DFT results

With DFT-PBE, we obtain for ordered Ge0.5Si0.5C (space group R3m, no. 160) (+1% biaxial strain in the (11-20) plane, other dimensions held) a calculated band gap Eg of 1.4 eV.

Calculations on VO2 (space group Fm-3m, no. 225) (at 6 GPa) with DFT-PBEsol yield a calculated band gap Eg of 0.0 eV. Experimentally, VO2 (monoclinic, P21/c) at ambient pressure has a band gap of 0.7 eV (low-temperature semiconducting phase).

Calculations on GaAlO3 (space group Cm, no. 8) with DFT (LDA) yield a calculated band gap Eg of 3.1 eV. Experimentally, GaAlO3 (alloy, R-3c) has a band gap of 6.45 eV (film, XPS energy-loss onset).

Calculations on BaSrTi2Se6 (space group P4/mmm, no. 123) (at 8 GPa) with DFT-r2SCAN yield a calculated band gap Eg of 0.0 eV.

With PBEsol0, we obtain for antifluorite K2Se (space group Fm-3m) a calculated band gap Eg of 3.6 eV.

Calculations on MgB (space group P63/mmc) with r²SCAN+rVV10 yield a calculated band gap Eg of 0.0 eV.

With DFT-PBEsol, we obtain for BeZnS2 (space group R3m, no. 160) (+2% biaxial strain in the (0001) plane) a calculated band gap Eg of 2.9 eV.

With DFT-PBE, we obtain for InCrO3 (space group R3c, no. 161) (-2% biaxial strain in the (11-20) plane) a calculated band gap Eg of 0.8 eV.